Simulation summary

CHGNet 0.3.0 (machine-learned potential) gives ScBiFe₂O₆ (R3) (remark: without LO-TO splitting) a highest zone-center phonon frequency of 574 cm-1. PBE0@PBE predicts that WSSe (R3m) (biaxially strained by +1.5% in the (0001) plane) has a theoretical band gap of 1.88 eV. In experiments on WSSe (R3m), the optical gap is 1.77 eV (film, 1 layer, 295 K, micro-photoluminescence peak). MACE-MPA-0 (machine-learned potential) gives Al2GeSiO7 (Cm) a shear modulus (Hill average) of 79.02 GPa, a Young's modulus (Hill average) of 203.7 GPa, a Poisson's ratio (Hill average) of 0.289, a longitudinal speed of sound in a polycrystal of 8.443 km/s, a transverse speed of sound in a polycrystal of 4.600 km/s and an elastic Debye temperature of 691.5 K. AM05 gives Mn4S2TeSe (P-6m2) (remark: not the ground state; doubtful: it includes the strain energy of another functional's geometry) a formation energy of -0.21 eV/atom. LDA gives CdMnZnTe3 (Imm2) a volume of 30.2 Å³/atom. GGA-PBEsol predicts that MnIn2TiO6 (P-6m2) has a density of states within about 0.2 eV of the Fermi level of 0.328 states/eV per atom, a spin polarisation near the Fermi level of 12.41 % and a largest spin moment on one atom of 3.273 μB. r²SCAN predicts that GeSi3O8 (Immm) (at 8 GPa) has a theoretical band gap of 5.18 eV. RPBE gives tantalum carbide (F-43m) a bulk modulus of 216 GPa. In the lab, TaC (rock salt, Fm-3m) shows a bulk modulus of 283 GPa (single crystal, from measured single-crystal elastic constants). LAK predicts that tungsten trisulfide (P6/mmm) has a density of states within about 0.4 eV of the Fermi level of 0.473 states/eV per atom. GGA-PBEsol gives Au₂CuIn₃Sn₆ (P3m1) a lattice constant a of 4.367 Å, a lattice constant c of 17.74 Å, a density of 8.581 g/cm³, a mean distance to the nearest neighbour of 2.821 Å, a shortest distance from In to its first shell of neighbours of 2.703 Å and a longest distance from In to its first shell of neighbours of 3.341 Å. r²SCAN+rVV10 gives LaAu (Pm-3m) a volume of 26.4 Å³/atom. GGA-PBEsol predicts that Fe2OSe (R-3m) (remark: not the ground state) has a density of states within about 0.2 eV of the Fermi level of 0.869 states/eV per atom, a mean Fermi velocity of 2.298 10⁵ m/s, a spin polarisation near the Fermi level of -43.11 % and a largest spin moment on one atom of 2.898 μB. optB88-vdW predicts that LiAu₂ (P-3m1) has an elastic Debye temperature of 171.4 K. PET-OMat-S (machine-learned potential) gives LiAg₂ (P-3m1) a lowest optical phonon at the zone centre (negative if imaginary) of 52.58 cm⁻¹. r²SCAN predicts that tetragonal tin monophosphide (biaxially strained by -1% in the (001) plane) has a density of states within about 0.2 eV of the Fermi level of 0.233 states/eV per atom and a mean Fermi velocity of 14.18 10⁵ m/s. PET-MAD-S 1.6 (machine-learned potential) gives KScO₂ (R-3m) a volume of 13.7 Å³/atom. GGA-PBE predicts that zinc-blende mercury selenide (F-43m) (biaxially strained by -2.4% in the (111) plane) has an energy relative to the unstrained cell of 8.454 meV/atom and a mean in-plane stress, positive in tension of -1.854 GPa. LDA predicts that Ge3SiC2 (P3m1) (at 2 GPa) has a density of states within about 0.2 eV of the Fermi level of 0.292 states/eV per atom. GGA-PBEsol gives Fe₇CoPdNi₅ (P4mm) (biaxially strained by -1% in the (001) plane) a theoretical band gap of 0.00 eV. GGA-PBE predicts that Mo₆IrPt (Pm-3) has a lowest optical phonon at the zone centre (negative if imaginary) of 89.99 cm⁻¹. PBEsol+D3(BJ) predicts that MgCdZn₂S₄ (P3m1) has a hole mass (harmonic mean over directions) of 0.502 m_e. GGA-PBE predicts that WMoZn₁₂ (R-3m) (biaxially strained by -1.5% in the (0001) plane) has a lattice constant a of 5.358 Å, a lattice constant c of 26.88 Å, a density of 7.935 g/cm³, a mean distance to the nearest neighbour of 2.678 Å, a shortest distance from Mo to its first shell of neighbours of 2.679 Å and a longest distance from Mo to its first shell of neighbours of 2.719 Å. r²SCAN predicts that CuMnNiF₆ (P4₂nm) has a net magnetic moment of 0.00 μB/atom. GGA-PBEsol gives AgCuAl (I4mm) (at 16 GPa) a volume of 12.9 Å³/atom. GGA-PBEsol gives In₄P₂BiSb (Cm) a formation energy of -0.03 eV/atom. LDA+U gives cubic perovskite PbVO₃ a density of states within about 0.2 eV of the Fermi level of 0.292 states/eV per atom and a spin polarisation near the Fermi level of 100 %. r²SCAN gives Ga₂AlSb₃ (P3m1) a shear modulus (Hill average) of 33.42 GPa, a Young's modulus (Hill average) of 82.90 GPa, an elastic constant C11 of 102.5 GPa, an elastic constant C12 of 29.94 GPa and an elastic constant C13 of 25.87 GPa. PET-OMat-S (machine-learned potential) gives GeScSbSe₄ (I-4m2) (+2.4% [001] uniaxial strain, lateral dimensions fixed) an energy relative to the unstrained cell of 4.772 meV/atom and a uniaxial stress, positive in tension of 2.378 GPa. HSE06@PBE predicts that CdTeMoO₆ (P-42₁m) has a theoretical band gap of 4.67 eV. When it is measured, the band gap is 3.59 eV (tetragonal). GGA-PBEsol predicts that K2S (P63/mmc) (remark: without LO-TO splitting) has a highest zone-center phonon frequency of 211 cm-1. GGA-PBEsol predicts that NbMo2CN2 (P-6m2) has a lattice constant a of 2.895 Å, a lattice constant c of 8.446 Å, a density of 8.797 g/cm³, a mean distance to the nearest neighbour of 2.179 Å, a shortest distance from Mo to its first shell of neighbours of 2.173 Å and a longest distance from Mo to its first shell of neighbours of 2.175 Å. GGA-PBE gives Cu₃Ag₃Sn₂ (P4mm) (at p = 5 GPa) a density of states within about 0.2 eV of the Fermi level of 0.294 states/eV per atom.